DFT results

compound  symmetry  system  method  remark  formation energy [eV/atom]  measured
NaSe  P6$_{3}$/mmc, #194  -  r2SCAN+SOC  doubtful: it includes the strain energy of another functional's geometry  -0.99  formation enthalpy = -193.9 kJ/mol (reaction calorimetry in liquid ammonia)
VCuO$_{3}$  Im$\bar{3}$, #204  -  DFT (r2SCAN)  -  -1.87  -
PdTeO$_{3}$  P2$_{1}$/m, #11  2D form, 1-layer-thick film  DFT (r2SCAN)  doubtful: it includes the strain energy of another functional's geometry  -0.74  -
Au$_{3}$AgPd$_{20}$  I4/mmm, #139  -  PET-OMat-S (machine-learned potential)  -  -0.03  -
ordered Sn$_{0.125}$Si$_{0.375}$Ge$_{0.5}$C  Fmm2, #42  -  r2SCAN+D3(BJ)-ATM  doubtful: it includes the strain energy of another functional's geometry  0.14  -
Cu2Ag4ZnO8  I4/mmm  -  DFT (LDA)  doubtful: it includes the strain energy of another functional's geometry  -0.64  -
BiMg$_{2}$PO$_{6}$  Cmcm, #63  -  WC  doubtful: it includes the strain energy of another functional's geometry  -2.30  -
AlNiCoTa  F$\bar{4}$3m, #216  -  DFT (PBEsol)  -  -0.44  -
SrSbVO$_{5}$  P$\bar{1}$, #2  -  DFT (r2SCAN)  -  -2.57  -
ordered Mg$_{0.75}$Hg$_{0.25}$Te  P$\bar{4}$3m, #215  -  hybrid DFT (HSE06)  -  -0.84  -
Ag$_{5}$Au$_{6}$Ge  C2/m, #12  -  hybrid DFT (HSE06)  doubtful: it includes the strain energy of another functional's geometry  0.00  -
CoIr  R3m, #160  -  DFT (r2SCAN)  not the ground state; doubtful: it includes the strain energy of another functional's geometry  0.06  -